DFT results

## hedenbergite (FeCaSi2O6)
r2SCAN+D4 results
computed minimum direct energy gap: 1.10 eV

## Pd(IO3)2 [Pbca], on the r2SCAN+rVV10 structure
evGW0 results
computed minimum direct energy gap: 3.28 eV

## tetragonal BaC2 [I4/mmm]
revTPSS results
computed minimum direct energy gap: 2.41 eV

## KSb [No. 14], cell and ions relaxed in r2SCAN+rVV10
an optimally tuned hybrid with spin-orbit coupling results
computed minimum direct energy gap: 1.44 eV
measured: band gap 0.9 eV

## HgBaSe2 [No. 26]
HSE06, corrected for spin-orbit coupling results
computed minimum direct energy gap: 1.57 eV
measured: band gap 1.56 eV (optical diffuse reflectance spectroscopy)

## zinc arsenide [No. 137], structure relaxed at the r²SCAN level
DD-r2SCANH results
computed minimum direct energy gap: 0.55 eV
measured: Zn3As2 (I41/acd): band gap 1.0 eV

## Nb2CuTl3Se12 [No. 14], cell and ions relaxed in r2SCAN+rVV10
HSE06 results
remark: it relaxed far from the starting structure
computed minimum direct energy gap: 1.67 eV

## CsH2PO4 [P21/m]
HSEsol results
computed minimum direct energy gap: 7.19 eV

## yellow-phase cesium tin iodide [No. 62]
r2SCANh results
computed minimum direct energy gap: 2.92 eV

## CsPbI2Br [Pnma]
r2SCANh results
computed minimum direct energy gap: 2.62 eV

## SnAu2K2S4 [No. 2]
HSE06 results
remark: it relaxed far from the starting structure
computed minimum direct energy gap: 3.38 eV

## orthorhombic strontium plumbate [No. 62], structure relaxed at the r²SCAN level
DD-RSH-CAM with spin-orbit coupling results
computed minimum direct energy gap: 1.77 eV
measured: band gap 1.76 eV (optical)

## BiPbO2Cl [No. 63], structure relaxed at the r²SCAN level
CAM-B3LYP results
computed minimum direct energy gap: 5.87 eV
measured: optical gap 2.45 eV (at an unstated temperature, by diffuse reflectance, on a powder)

## In2Na2SiS6 [No. 9], structure relaxed at the r²SCAN level
G0W0 from HSE06 results
computed minimum direct energy gap: 4.40 eV
measured: band gap 3.27 eV (monoclinic)

## TbVO4 [I41/amd]
r2SCAN0 results
remark: 4f levels left out
computed minimum direct energy gap: 5.69 eV

## bismuth tantalate [No. 52], structure relaxed at the r²SCAN level
r2SCAN0 results
computed minimum direct energy gap: 5.53 eV
measured: BiTaO4 (P-1): band gap 2.77 eV (powder, UV-visible diffuse reflectance)

## SnGeS3 [No. 14]
PBE+D3 results
computed minimum direct energy gap: 1.52 eV
measured: band gap 2.23 eV

## AsI3 [R-3], on the r2SCAN+rVV10 structure
PBEsol-1/2 results
computed minimum direct energy gap: 2.85 eV

## Li2WO6Te [No. 14]
HSE06+D3 results
computed minimum direct energy gap: 4.85 eV

## geversite (platinum diantimonide)
HSE06+D3 results
computed minimum direct energy gap: 0.40 eV
measured: smallest direct gap 0.4 eV

## Ta2Mn3O8 [No. 88]
B3LYP results
computed minimum direct energy gap: 3.92 eV

## zinc-blende boron phosphide [No. 216], structure relaxed at the r²SCAN level
HSE06 with spin-orbit coupling results
computed minimum direct energy gap: 4.29 eV
measured: BP (F-43m): smallest direct gap 4.25 eV (film, photo- and electroreflectance)

## β-gallium(III) selenide
r2SCANh results
computed minimum direct energy gap: 2.21 eV
measured: band gap 1.98 eV (β, 300 K, electrical)

## cesium tetrachlorocuprate [No. 62]
r2SCAN results
computed minimum direct energy gap: 0.87 eV